DFT results

At the DFT-PBEsol level, rock-salt SnTe (Fm-3m) shows a G_VRH of 30.54 GPa, a VRH-averaged elastic modulus E of 75.57 GPa, an elastic modulus C11 of 137.3 GPa, an elastic modulus C12 of 3.18 GPa, an elastic modulus C44 of 16.90 GPa and a VRH Poisson's ratio of 0.237. When it is measured, the shear modulus is 20.8 GPa (isotropic average of measured elastic constants), the Young's modulus is 51.2 GPa (ultrasonic pulse echo), the C11 is 112.5 GPa (298 K), the C12 is 2.1 GPa (298 K), the C44 is 11.72 GPa (298 K) and the Poisson's ratio is 0.267 (isotropic average of measured elastic constants). At the PET-OMAD-S (machine-learned potential) level, delafossite CuGaO2 (R-3m) (at 5 GPa) shows a G_VRH of 55.79 GPa, a VRH-averaged elastic modulus E of 152.1 GPa, an elastic modulus C11 of 264.1 GPa, an elastic modulus C12 of 101.6 GPa, an elastic modulus C13 of 120.2 GPa and an elastic modulus C33 of 540.8 GPa. According to DFT-PBEsol, GaN2Sc (P3m1, no. 156) (-1.5% biaxial strain in the (0001) plane) has a G_VRH of 57.62 GPa, a VRH-averaged elastic modulus E of 155.2 GPa, an elastic modulus C11 of 272.8 GPa, an elastic modulus C12 of 129.1 GPa and an elastic modulus C13 of 123.4 GPa. According to DFT-PBEsol, AsB2Sb (P-4m2, no. 115) (+2.4% biaxial strain in the (001) plane) has a G_VRH of 97.22 GPa, a VRH-averaged elastic modulus E of 222.0 GPa, an elastic modulus C11 of 231.7 GPa, an elastic modulus C12 of 15.74 GPa and an elastic modulus C13 of 58.76 GPa. According to SevenNet-0 (machine-learned potential), AgAlCu (P3m1, no. 156) has a G_VRH of 20.56 GPa, a VRH-averaged elastic modulus E of 57.96 GPa, an elastic modulus C11 of 122.5 GPa, an elastic modulus C12 of 93.65 GPa, an elastic modulus C13 of 88.45 GPa and an elastic modulus C33 of 185.2 GPa. At the DFT-PBEsol level, wurtzite BP (at 8 GPa) shows a G_VRH of 172.8 GPa, a VRH-averaged elastic modulus E of 402.2 GPa, an elastic modulus C11 of 458.2 GPa, an elastic modulus C12 of 86.58 GPa and an elastic modulus C13 of 46.57 GPa. In the lab, BP (F-43m) at ambient pressure shows a shear modulus of 157 GPa (polycrystal, derived from nanoindentation modulus and X-ray bulk modulus) and a Young's modulus of 362 GPa (polycrystal, nanoindentation). According to PET-OMAD-S (machine-learned potential), Cd3HgTe4 (P-43m, no. 215) has a G_VRH of 12.49 GPa, a VRH-averaged elastic modulus E of 33.94 GPa, a maximum zone-centre vibrational frequency of the computational cell of 147.5 cm^-1, an excess enthalpy over a mechanical mixture of F-43m CdTe and F-43m HgTe of 2.424 meV per atom, a VRH Poisson's ratio of 0.359 and a longitudinal wave velocity of the polycrystalline aggregate of 2.994 km/s. At the PET-OMAD-S (machine-learned potential) level, BiRbS2 (R-3m, no. 166) shows a G_VRH of 23.27 GPa, a VRH-averaged elastic modulus E of 58.36 GPa, an elastic modulus C11 of 73.42 GPa, an elastic modulus C12 of 19.16 GPa, an elastic modulus C13 of 25.68 GPa and an elastic modulus C33 of 67.90 GPa. According to SevenNet-0 (machine-learned potential), As2BGa (I-42d, no. 122) has a G_VRH of 31.78 GPa, a VRH-averaged elastic modulus E of 84.31 GPa, an elastic modulus C11 of 113.8 GPa, an elastic modulus C12 of 68.42 GPa, an elastic modulus C13 of 64.42 GPa and an elastic modulus C33 of 107.1 GPa. At the PET-OMat-S (machine-learned potential) level, Al2O4Zn spinel (Fd-3m, no. 227) shows a G_VRH of 105.0 GPa, a VRH-averaged elastic modulus E of 266.0 GPa, an elastic modulus C11 of 282.9 GPa, an elastic modulus C12 of 143.1 GPa, an elastic modulus C44 of 137.9 GPa and a VRH Poisson's ratio of 0.266. Measurements on Al2O4Zn (Fd-3m) find a shear modulus of 95.1 GPa (gahnite, Voigt-Reuss-Hill average, Brillouin scattering), a Young's modulus of 242 GPa (spinel, ceramic, fully dense), a C11 of 295 GPa (spinel, single crystal, 298 K, Brillouin scattering), a C12 of 163 GPa (spinel, single crystal, 298 K, Brillouin scattering) and a C44 of 139 GPa (spinel, single crystal, 298 K, Brillouin scattering). According to SevenNet-0 (machine-learned potential), GaInAs2 (I-42d) has a G_VRH of 20.76 GPa, a VRH-averaged elastic modulus E of 54.41 GPa, an elastic modulus C11 of 71.36 GPa, an elastic modulus C12 of 36.50 GPa, an elastic modulus C13 of 37.17 GPa and an elastic modulus C33 of 66.75 GPa. At the DFT-PBEsol level, 3C-CSi (F-43m, no. 216) (at 5 GPa) shows a G_VRH of 191.9 GPa, a VRH-averaged elastic modulus E of 454.7 GPa, an elastic modulus C11 of 409.1 GPa, an elastic modulus C12 of 155.6 GPa and an elastic modulus C44 of 253.5 GPa. In experiments on CSi (3C, F-43m) at ambient pressure, the Young's modulus is 440 GPa. In experiments on CSi (cubic, F-43m) at ambient pressure, the C11 is 390 GPa, the C12 is 142 GPa and the C44 is 256 GPa. In experiments on CSi (zinc blende (3C, beta), F-43m) at ambient pressure, the shear modulus is 192 GPa (quoted earlier experiment).